As measured, La2O3 (P-3m1) has a highest zone-centre phonon of 408 cm⁻¹ (single crystal, Raman spectroscopy).
Task: estimate the PBE result for hexagonal La2O3 (space group P-3m1) (remark: without LO-TO splitting).
Answer: top zone-centre optical mode 427 cm^-1

Task: estimate the PBEsol result for TaAsO (space group P2$_1$/c).
Answer: ΔE$_f$ -1.30 eV/atom

Task: estimate the PBEsol result for Cd3Zn3C2Te2 (space group Cmm2).
Answer: density of states within about 0.2 eV of the Fermi energy 0.244 states/eV per atom

Q: What does r²SCAN give for ZrGeSi$_2$O$_8$ (space group P3m1)?
A: The hole effective mass (harmonic mean over directions) is 2.038 m₀.

Q: What does PBEsol give for LaScAlBiO6 (space group Pm)?
A: The ΔE$_f$ is -2.73 eV/atom.

Q: What does LAK give for Si$_3$Ge$_2$Sn (space group Imm2) (+2.4% biaxial (001) strain at constant perpendicular cell length)?
A: The calculated bandgap is 0.57 eV.

Q: What does PET-MAD-S 1.6 (machine-learned potential) give for Ge3Si3N8 (space group R3) (remark: without LO-TO splitting)?
A: The top zone-centre optical mode is 918 cm^-1.

Q: What does MACE-MPA-0+D3(BJ) (machine-learned potential) give for Be$_3$Cd$_3$SSe$_5$ (space group P3m1)?
A: The Voigt–Reuss–Hill shear modulus is 10.53 GPa, the Hill Young's modulus E$_H$ is 29.95 GPa, the elastic constant C$_{11}$ is 89.03 GPa, the elastic constant C$_{12}$ is 45.78 GPa, the elastic constant C$_{13}$ is 43.04 GPa and the elastic constant C$_{33}$ is 148.2 GPa.

Task: estimate the PBEsol result for Ni$_2$NbSc (space group Pm) (+1.2% [100] uniaxial strain).
Answer: longest Sc bond length in the first coordination shell 2.678 Å and average strain perpendicular to the loading direction -0.398 %

Task: estimate the revPBE result for Mg$_2$Mn$_6$CN (space group P4/mmm).
Answer: magnetic moment 1.23 μ_B/atom

Task: estimate the rev-vdW-DF2 result for tetragonal BiOBr (space group P4/nmm).
Answer: CBM effective mass 0.40 m₀

Q: What does PBE give for GaInCu$_2$Se$_4$ (space group I$\bar{4}$2m) (+0.75% [001] uniaxial strain)?
A: The average strain perpendicular to the loading direction is -0.288 %.

Q: What does r²SCAN give for Al3InN4 (space group Pm-3m) (at 3 GPa) (remark: doubtful)?
A: The hole effective mass (harmonic mean over directions) is 0.414 m₀.

Task: estimate the PET-OMAD-S+D3(BJ) (machine-learned potential) result for HfCdBr$_6$ (space group R3).
Answer: bulk elastic modulus 16 GPa

In experiments on GeO2 (P42/mnm), the volume is 9.21 Å³/atom (diffraction).
Q: What does MACE-MPA-0 (machine-learned potential) give for GeO$_2$ (space group I4$_1$/amd)?
A: The V/N is 10.8 Å^3/atom.

Task: estimate the HSE06@PBE result for thortveitite-type Y$_2$Si$_2$O$_7$ (-1% (100) biaxial strain).
Answer: calculated smallest direct gap 6.640 eV